PBEsol run on hexagonal CdHg₂ in P6/mmm, hexagonal finished: calculated band gap = 0.00 eV
PBE run on orthorhombic Ga₂AlSb₃ in Imm2, orthorhombic finished: calculated band gap = 0.27 eV
WC+SOC run on trigonal Ga₆SbAs₅ in P3m1, trigonal finished: calculated band gap = 0.00 eV
PBE run on cubic perovskite PTO, starting from the Pm-3m structure finished: calculated band gap = 1.66 eV
optB88-vdW run on trigonal Al₅GaP₆ in P31m, trigonal finished: calculated band gap = 1.71 eV
GW (G0W0@PBEsol) run on zincblende gallium(III) phosphide in F-43m, cubic finished: calculated band gap = 2.11 eV; vs experiment: band gap = 2.25 eV (zincblende, indirect)
GW (G0W0@PBEsol) run on rutile GeO2 in P42/mnm, +1.5% uniaxial strain along [001], other dimensions held finished: calculated band gap = 3.30 eV; vs experiment: unstrained GeO2 (rutile, P42/mnm): band gap = 4.68 eV
PBE run on tetragonal MnCoNiAl in P4mm, tetragonal, +0.75% shear, axes [110] and [001] finished: calculated band gap = 0.00 eV
PBE run on VTa2C3 in P-3m1 finished: calculated band gap = 0.00 eV
HSE06@PBE run on β-gallium(III) oxide finished: calculated band gap = 4.02 eV; vs experiment: band gap = 4.7 eV (β, approximate)
GW (G0W0@PBE) run on tetragonal Pb₂ZrSnO₆ in P4/mmm, tetragonal finished: calculated band gap = 2.90 eV
PBE run on rhombohedral ZrSiC₂ in R3m, rhombohedral, under biaxial strain of +1.5% in the (0001) plane finished: calculated band gap = 1.08 eV
rSCAN run on Au2S in Pn-3m finished: calculated band gap = 2.31 eV
RPBE run on M'-yttrium tantalate, input structure: Pc, No. 7 finished: calculated band gap = 4.14 eV; vs experiment: optical gap = 5.1 eV (at an unstated temperature, from absorption and luminescence, on a powder)
HSE06@PBE run on trigonal Mo₂S₃Se in P-3m1, trigonal, under biaxial strain of +1% in the (0001) plane finished: calculated band gap = 0.99 eV; vs experiment: Mo2S3Se (alloy, P63/mmc): optical gap = 1.79 eV (1 layer, photoluminescence)
LDA run on NaBiO2 in P63/mmc (remark: doubtful: the gap is so narrow that the bands may be crossed or inverted) finished: calculated band gap = 0.07 eV